Task: estimate the r2SCAN meta-GGA result for tetragonal ZrVSi (space group P4/nmm).
Answer: real permittivity ε′ at 633 nm 1.1 and imaginary part of the relative permittivity at 633 nm 24

Task: estimate the r2SCAN meta-GGA result for Na2NdSmS4 (space group P2/m).
Answer: E$_{form}$ -2.1 eV/atom

Task: estimate the r2SCAN meta-GGA result for orthorhombic Fe$_7$C$_3$ (space group Pnma).
Answer: mean atomic volume 9 Å³/atom
When it is measured, the volume is 9.31 Å³/atom (diffraction).

Q: What does r2SCAN meta-GGA give for hexagonal Zr$_5$Au$_3$S (space group P6$_3$/mcm)?
A: The stiffness matrix element C$_{11}$ is 241 GPa, the stiffness matrix element C$_{12}$ is 101 GPa, the stiffness matrix element C$_{13}$ is 98.2 GPa, the stiffness matrix element C$_{33}$ is 188 GPa and the stiffness matrix element C$_{44}$ is 42.5 GPa.

Task: estimate the r2SCAN meta-GGA result for Pd6Ag3Sb (space group P21/m).
Answer: Pd 4d orbital occupancy per atom 9.4, centre of gravity of the occupied Pd 4d states with respect to the Fermi energy -2.47 eV, Ag 4d orbital occupancy per atom 9.8, centre of gravity of the occupied Ag 4d states with respect to the Fermi energy -4.25 eV, Sb 5s orbital occupancy per atom 1.6 and centre of gravity of the occupied Sb 5s states with respect to the Fermi energy -10.17 eV

Q: What does r2SCAN meta-GGA give for Er2NiSn6 (space group Cmmm)?
A: The unscreened free-electron (Drude) plasma energy is 4.60 eV, the smallest principal Drude plasma energy ħω_p is 2.72 eV, the lowest-energy plasmon is 14.28 eV, the plasmonic quality factor −ε$_1$/ε$_2$ at 633 nm is 0.19, the absorptance averaged over the solar spectrum in the opaque limit is 38 % and the visible light transmission (VLT) through a 10 nm film is 20 %.

Task: estimate the r2SCAN meta-GGA result for SrRhCuGe2 (space group I-4m2).
Answer: Ge 4p orbital occupancy per atom 3.2 and centre of gravity of the occupied Ge 4p states with respect to the Fermi energy -3.09 eV

Task: estimate the r2SCAN meta-GGA result for HfTiFe2Ir2Al2 (space group P-4m2).
Answer: Hf 5d orbital occupancy per atom 3.2, mean energy of the filled hafnium 5d states measured from the valence band edge -3.33 eV, Ti 3d orbital occupancy per atom 2.8, mean energy of the filled titanium 3d states measured from the valence band edge -2.63 eV, Fe 3d orbital occupancy per atom 7.0 and mean energy of the filled iron 3d states measured from the valence band edge -1.43 eV